Calculations on ArSi₃O₆ [R3̄m] (temperature: 1200) with PET-MAD corrected by r2SCAN yield a mean linear thermal expansion coefficient from 300 to 1200 K by molecular dynamics with a DFT-corrected potential of -1.5 10⁻⁶/K, a difference between the largest and smallest axial thermal expansion coefficients over 300–1200 K from molecular dynamics with a DFT-corrected potential of 1.4 10⁻⁶/K and a magnitude of the mean linear thermal expansion coefficient from 300 to 1200 K of 1.5 10⁻⁶/K. With r2SCAN, we obtain for vacancy-ordered double perovskite Rb₂PtCl₆ a volume per atom of 28 Å^3/atom. In the lab, Rb2PtCl6 (Fm-3m) shows a volume of 26.81 Å³/atom (diffraction). With PBEsol, we obtain for LiAgCu2Se2 [P4/nmm] a volume per atom of 16 Å^3/atom. Calculations on 6R-PbI2 [R-3m] with r2SCAN+rVV10 yield a total magnetic moment per atom of 0.0 μB/atom. Calculations on V₃P [Pm3̄n] with PBE yield a computed bandgap energy of 0.0 eV. Calculations on TiNbO2 [P4mm] with r2SCAN yield a formation energy of -2.5 eV atom⁻¹. With PBE, we obtain for Hf₇O₁₁N₂ [P1] a crystallographic density Dx of 10.31 g/cc, a formation energy with respect to competing phases of 66 meV atom⁻¹ and an E_coh of 7.57 eV atom⁻¹. Calculations on Co5Al4Si2 [Immm] with r2SCAN yield a total magnetic moment per atom of 0.0 μB/atom.